r2SCAN+D3(BJ) run on BiSbSe2Te [R3m] finished: harmonic mean of the directional hole effective masses = 0.304 m0
r²SCAN run on Ga2NAs [R3m], point defect Si_As, site fraction 1/7 finished: D(E) averaged from about 0.4 eV below to about 0.4 eV above EF = 0.133 states/eV per atom
GGA-PBE run on IrAgCuAl9 [P4mm], neutral point defect Ir_Al (next to 4 Ag and 8 Al), 24-site supercell, all Δμ = 0 relative to the elemental phases (remark: doubtful: it includes the strain energy of another functional's geometry) finished: ΔEf = -1.56 eV
WC run on B2NP [P3m1], (11-20) surface, 8.7 Å film finished: electron affinity = 3.94 eV
GGA-PBE run on ordered Sn0.5Ge0.5 [Fmmm], neutral point defect V_Sn, biaxially strained by +3% in the (001) plane, cell of 36 atoms finished: D(E) averaged from about 0.4 eV below to about 0.4 eV above EF = 0.485 states/eV per atom
LAK run on LiAg2Cd [Fm-3m], neutral point defect Li_Cd, supercell size: 32 atoms finished: D(E) averaged from about 0.4 eV below to about 0.4 eV above EF = 0.299 states/eV per atom
r2SCAN+D3(BJ) run on zircon ThGeO4, point defect Ta_Th, site fraction 1/6 (remark: doubtful: it includes the strain energy of another functional's geometry) finished: substitution energy = 6.37 eV
PBE0@PBE run on Mg2SnSiN4 [I-4] finished: computed maximum gap around the Fermi energy = 4.221 eV, computed E_gap (HOMO-LUMO) = 4.221 eV
GGA-PBE run on Ni3In2Bi2(001) slab [C2/m], t_film = 5.2 Å finished: mean NN distance = 2.638 Å, vertical distance between the film's topmost and bottommost nuclei = 3.595 Å, shortest nearest-neighbor distance = 2.619 Å
PET-OMAD-S (machine-learned potential) run on SbVO4 [P4/nbm] finished: mean atomic volume = 11.8 Å3/atom
r²SCAN run on L11 NiCu(11-20) slab, t_film = 3.7 Å finished: D(E) averaged from about 0.2 eV below to about 0.2 eV above EF = 0.697 states/eV per atom, spin polarization around the Fermi energy = -47.34 %, maximum atom-resolved spin moment = 0.769 μ_B
GGA-PBE run on Pb4SnS4Te [Cm], neutral point defect V_S (site 4 of 4), 30-site supercell, all Δμ = 0 relative to the elemental phases (remark: doubtful: it includes the strain energy of another functional's geometry) finished: ΔEf = 1.70 eV
GGA-PBE run on H4MnO2BrCl [Cm] (remark: doubtful) finished: electron effective mass = 2.47 m0
GGA-PBE run on ordered InP0.5Sb0.5 [R3m], point defect Pb_In (next to 1 P and 3 Sb), site fraction 1/14 (remark: doubtful: it includes the strain energy of another functional's geometry) finished: substitution energy = 1.00 eV
GGA-PBE run on rhombohedral GeSe [R3m], sheet, 2 layers (remark: doubtful) finished: electron affinity = 4.53 eV; vs observed: GeSe (Pnma): electron affinity 4.27 eV (ionisation energy less the band gap)
rev-vdW-DF2 run on TiPtSe2Te2 [Pm] finished: D(E) averaged from about 0.2 eV below to about 0.2 eV above EF = 0.233 states/eV per atom